Simulation summary

| Compound | Symmetry | Case | Theory | Calculated band gap Eg [eV] | experimental value |
|---|---|---|---|---|---|
| cubic ZrAgZn2 | Fm-3m | - | rSCAN | 0.00 | - |
| cubic WPt3 | Pm-3m | - | r2SCAN+SOC | 0.00 | - |
| tetragonal HfPdCuSn2 | I-4m2 | - | HSE | 0.00 | - |
| rhombohedral In4GaP2Sb3 | R3m | +2.4% (0001) biaxial strain | GGA-PBEsol | 0.00 | - |
| orthorhombic YRu2Si2 | Fmmm | - | HISS | 0.00 | - |
| trigonal NaIrS2 | P-3m1 | - | HSE | 2.23 | - |
| rhombohedral Na2SnGeCl6 | R3 | [1-100] axis strained by -1.5%, remaining dimensions unchanged | PBEsol+D3(BJ) | 3.55 | - |
| monoclinic Bi2OSe2 | C2/m | - | DD-r2SCANH | 1.55 | - |
| tetragonal HfNbO4 | I-4m2 | P = 16 GPa | GGA-PBEsol | 0.00 | - |
| orthorhombic WRuIrCu | Pmmm | - | WC | 0.00 | - |
| tetragonal RuCoNiAl3 | P4mm | -2% (110) biaxial strain | HSE03 | 0.00 | - |
| trigonal CdHgZn4S6 | P3m1 | - | r2SCANh | 1.80 | - |
| tetragonal Pt8NiPd | P4/m | -0.8% (001) biaxial strain | HSEsol | 0.00 | - |
| wolframite-type MgMoO4 | P2/c | - | GGA-PBEsol | 2.55 | MgMoO4 (C2/m): band gap = 4.97 eV (single crystal, optical absorption edge) |
| trigonal MoPt2Se4Te2 | P-3m1 | - | r2SCAN+rVV10 | 0.00 | - |
| orthorhombic AgC4N3 | Ima2 | - | HSE06+D3 | 4.87 | - |
| RbCu3TeSe | P3m1 | - | HSE | 2.39 | - |
| hexagonal LaIrPt | P-6m2 | in the LaIrNi lattice | r²SCAN | 0.00 | - |
| tetragonal NaMg2AlS4 | I-42m | -1.2% (100) biaxial strain | GGA-PBEsol | 3.28 | - |
| rhombohedral Al4BAs3Sb2 | R3m | P = 1 GPa | HSE | 0.00 | - |
| PbSe2 | Pa-3 | - | HSE | 1.01 | - |
| orthorhombic Pd2Au | Immm | - | rMS-RPBEl | 0.00 | - |
| InAlSb2 | Pmm2 | - | optB88-vdW | 0.17 | - |
| trigonal B4N2PAs | P3m1 | strained +1.5% in shear between [11-20] and [0001] | revTPSS | 0.00 | - |
| orthorhombic Rb2Pt3Se4 | Fmmm | - | DFT-LDA | 0.80 | - |
| In2GaAlSb4 | Pm | - | HISS+SOC | 0.48 | - |
| monoclinic In2GaAlAs3P | Cm | -1% (001) biaxial strain | r²SCAN | 0.96 | - |
| monoclinic Y2IrGa3 | Cm | - | WC | 0.00 | - |
| tetragonal SrAgSi3 | I4mm | +1.2% (110) biaxial strain | HSE | 0.00 | - |
| monoclinic CoNi3Ag2 | P2/m | - | AM05 | 0.00 | - |
| tetragonal Li2RaGeSe4 | I-42m | -1.6% (001) biaxial strain | HSE | 2.43 | - |
| NiAs-type MgTe | P63/mmc | +1.5% (11-20) biaxial strain | HSE | 1.46 | unstrained MgTe (phase not stated): band gap = 3.6 eV |